| compound | symmetry | case | functional | remark | result | expt. |
|---|---|---|---|---|---|---|
| 3C-Ag | - | - | DFT (r2SCAN) | - | electron-phonon coupling parameter 0.138; electronic mean free path at room temperature 49.66 nm | electron–phonon coupling constant = 0.1 (empirical, from tunnelling, Tc and specific heat) |
| alpha-Al | - | +0.5% biaxial strain in the (110) plane | DFT (r2SCAN) | doubtful: the k-mesh, or the interpolation on it, may be too coarse | electron-phonon coupling parameter 0.380; electronic mean free path at room temperature 26.50 nm | unstrained Al (Fm-3m): electron–phonon coupling constant = 0.39 (by McMillan's formula, from superconducting Tc) |
| MoPt | Pmma, No. 51 | - | DFT (PBEsol) | - | electron-phonon coupling parameter 0.508; electronic mean free path at room temperature 5.444 nm | - |
| Li3Ga2 | R-3m | +5.4% shear strain between [0001] and [11-20] | DFT (r2SCAN) | - | electron-phonon coupling parameter 0.374; electronic mean free path at room temperature 12.61 nm | - |
| B2 MoW | Pm-3m, No. 221 | - | DFT (PBEsol) | - | electron-phonon coupling parameter 0.355; electronic mean free path at room temperature 14.22 nm | - |
| CsCl-type GaRu | - | at 6 GPa | DFT (r2SCAN) | - | electron-phonon coupling parameter 0.412; electronic mean free path at room temperature 6.795 nm | - |
| cubic Laves phase LaNi₂ | - | - | DFT (PBEsol) | doubtful | electron-phonon coupling parameter 0.337; electronic mean free path at room temperature 4.987 nm | - |
| B2 CuPd | Pm-3m, No. 221 | - | DFT (r2SCAN) | - | electron-phonon coupling parameter 0.095; electronic mean free path at room temperature 34.72 nm | - |
| L12 ScPd3 | Pm-3m | - | DFT (r2SCAN) | - | electron-phonon coupling parameter 0.256; electronic mean free path at room temperature 15.23 nm | - |
| CsCl-type RuTi | - | - | DFT (r2SCAN) | - | electron-phonon coupling parameter 0.128; electronic mean free path at room temperature 37.12 nm | - |
| bcc Nb | - | - | DFT (PBEsol) | - | electron-phonon coupling parameter 1.390; electronic mean free path at room temperature 2.726 nm | electron–phonon coupling constant = 0.97 (empirical, from tunnelling or Tc measurements) |
| bcc V | - | at 12 GPa | DFT (PBEsol) | doubtful | electron-phonon coupling parameter 1.450 | V (bcc, Im-3m) at ambient pressure: electron–phonon coupling constant = 0.6 |
| NSc₃Y | Pm-3m, No. 221 | - | DFT (PBEsol) | doubtful | electron-phonon coupling parameter 1.429; electronic mean free path at room temperature 0.954 nm | - |
| face-centered cubic Pt | - | -1.6% uniaxial strain along [110] | DFT (PBEsol) | - | electron-phonon coupling parameter 0.545; electronic mean free path at room temperature 6.003 nm | unstrained Pt (Fm-3m): electron–phonon coupling constant = 0.6 (empirical, from tunnelling, Tc and specific heat) |
| fcc Ca | Fm-3m | +2% biaxial strain in the (111) plane | DFT (r2SCAN) | doubtful | electron-phonon coupling parameter 0.126 | - |
| NbTa | Pm-3m, No. 221 | on the lattice of NbW | DFT (r2SCAN) | - | electron-phonon coupling parameter 1.115; electronic mean free path at room temperature 3.446 nm | unstrained NbTa (alloy, Im-3m): electron–phonon coupling constant = 0.708 (by McMillan's formula) |
| fcc Au | - | +3% biaxial strain in the (110) plane, other dimensions held | DFT (r2SCAN) | - | electron-phonon coupling parameter 0.328; electronic mean free path at room temperature 18.87 nm | unstrained Au (Fm-3m): electron–phonon coupling constant = 0.13 (femtosecond pump-probe reflectivity) |
| rock-salt LuS | Fm-3m, No. 225 | - | DFT (PBEsol) | doubtful | electron-phonon coupling parameter 0.726 | - |
| β-brass (CuZn) | Pm-3m | at 4 GPa | DFT (r2SCAN) | - | electron-phonon coupling parameter 0.273; electronic mean free path at room temperature 20.25 nm | - |
| Ta | Im-3m | - | DFT (r2SCAN) | - | electron-phonon coupling parameter 1.017; electronic mean free path at room temperature 3.366 nm | electron–phonon coupling constant = 0.7 (tunnelling) |
| IrO2 | P42/mnm | -2.25% biaxial strain in the (100) plane, other dimensions held | DFT (PBEsol) | - | electron-phonon coupling parameter 0.161; electronic mean free path at room temperature 17.01 nm | - |